Computed values

compound & space group & experimental value & theory & computed band gap [eV] \\
\hline
double perovskite Ba2ScTaO6 & Fm-3m & band gap = 4.66 eV (powder, diffuse reflectance) & QSGW & 5.88 \\